crystal & space group & case & measured & method & static relative permittivity \\
\hline
SnSi₅C₆ & P3m1 & - & - & PBE & 11.1 \\
CaF₂ & Fm-3m & +6.75% shear strain between [001] and [110] & unstrained CaF2 (cubic, Fm-3m): static permittivity 6.81 (single crystal, 300 K) & PBEsol & 8.2 \\
ordered Mg₀.₅Zn₀.₅O & R3m & -1.2% biaxial strain in the (0001) plane & - & r²SCAN+D3(BJ)-ATM & 6.8 \\
2H-CuAlO₂ & P6₃/mmc & at 5 GPa & CuAlO2 (R-3m) at ambient pressure: static permittivity 9.3 (single crystal, in the basal plane, infrared reflectance and fringe fit) & PBEsol & 9.5 \\
GaAl₅P₆ & P3m1 & on the lattice of GaAl5As6 & - & PBE & 12.1 \\
wurtzite AlN & P6₃mc & at 6 GPa & AlN (2H, P63mc) at ambient pressure: static permittivity 8.5 & r²SCAN+D4 & 7.9 \\
RbYS2 & R-3m & - & - & PBEsol & 12.0 \\
ordered Ga₀.₅Sc₀.₅N & P-4m2 & - & - & PBEsol & 12.3 \\